rutile stannic oxide, under uniaxial strain of +0.5% in the [001] direction
functional: DFT (PBEsol)
lowest optical-branch frequency at the BZ center (negative for an imaginary mode): 104.3 1/cm
lattice thermal conductivity (κ_xx + κ_yy + κ_zz)/3 at 300 K: 37.82 W m⁻¹ K⁻¹
phonon thermal conductivity κ_ph in the plane normal to c at 300 K: 32.16 W m⁻¹ K⁻¹
κ_L along the c axis at 300 K: 49.14 W m⁻¹ K⁻¹
orientation-averaged phonon thermal conductivity at 300 K for isotopically pure material: 39.79 W m⁻¹ K⁻¹
experiment: unstrained SnO2 (P42/mnm): thermal conductivity = 30.3 W/(m K) (ceramic, 311 K, 98% SnO2, bulk density 6.62 g/cm3); unstrained SnO2 (rutile, P42/mnm): thermal conductivity = 55 W/(m K) (in the basal plane); unstrained SnO2 (tetragonal, P42/mnm): thermal conductivity = 51.4 W/(m K) (single crystal, along c, 298 K, laser flash)

WMoGeSi₃ (P4mm)
functional: revPBE
mean density of states in a window of roughly ±0.2 eV centred on E_F: 0.098 states/eV per atom

2H-silicon carbide (P6₃mc), biaxially strained by -1.5% in the (0001) plane
functional: DFT (PBEsol)
average volume per atom: 10.1 Å³/atom
experiment: unstrained SiC (P63mc): volume = 10.34 Å³/atom (diffraction)

RuCoNiAl₃ (P4mm)
functional: DFT (PBEsol)
formation energy per atom: -0.65 eV/atom

rock-salt hafnium mononitride (Fm3̄m), biaxially strained by +2% in the (001) plane
functional: SevenNet-0 (machine-learned potential)
lowest optical-branch frequency at the BZ center (negative for an imaginary mode): 308.9 1/cm

MgZnO2 (P-6m2), -2% uniaxial strain along [1-100]
functional: rigid-ion Morse (force field)
strain energy per atom: 0.714 meV atom⁻¹
stress along the uniaxial loading direction (positive for tension): -0.973 GPa

villiaumite (sodium fluoride)
functional: DFT (PBE)
computed bandgap energy: 6.03 eV
experiment: band gap = 11.6 eV (NaCl structure)

rorisite (CaFCl) (P4/nmm)
functional: optB88-vdW
electron effective mass: 0.81 m₀

ordered Ga₀.₅Al₀.₅N (P4̄m2)
functional: PET-OMAD-S (machine-learned potential)
stiffness matrix element C44: 151.1 GPa
Poisson's ratio (Hill): 0.262
empirically estimated Vickers hardness: 16.03 GPa
longitudinal sound velocity v_l (polycrystalline): 8.332 km s⁻¹
S-wave velocity of the polycrystalline material: 4.734 km s⁻¹
Debye characteristic temperature from elastic data: 706.0 K

Al₃PN₂ (P3m1)
functional: DFT (PBEsol)
crystal density: 2.939 g/cc
⟨d_NN⟩: 1.968 Å
unit cell dimension a: 3.291 Å
unit cell dimension c: 8.430 Å
mean N-site bond distance (CN = 4): 1.959 Å

RuNiSi4 (P4/mmm)
functional: DFT (PBEsol)
stiffness matrix element C33: 228.6 GPa
stiffness matrix element C44: 72.96 GPa
orientationally averaged unscreened plasma frequency: 5.095 eV
ω_p (basal plane): 5.416 eV
Drude plasma energy ħω_p along the c axis: 4.383 eV
direction-averaged resistivity scaling figure of merit (ρ_0λ): 13.09 10⁻¹⁶ Ω m²

rock-salt indium monotelluride, -3% biaxial (111) strain at constant perpendicular cell length
functional: CHGNet 0.3.0 (machine-learned potential)
strain energy per atom: 12.89 meV atom⁻¹
mean in-plane stress σ_∥ (positive = tensile): -2.483 GPa

boron subphosphide (R3̄m)
functional: r2SCAN meta-GGA
electron effective mass: 0.36 m₀

LuNi₂Si₂ (I4/mmm)
functional: PET-OMat-S (machine-learned potential)
formation energy per atom: -0.83 eV/atom

gallium(III) nitride, biaxially strained by -1.6% in the (112̄0) plane
functional: PBE+D3
average volume per atom: 11.3 Å³/atom
experiment: unstrained GaN (P63mc): volume = 11.52 Å³/atom (diffraction)

lithium zirconium nitride (P3̄m1), biaxially strained by +1.6% in the (0001) plane
functional: GW (G₀W₀@PBEsol)
computed smallest direct gap: 3.494 eV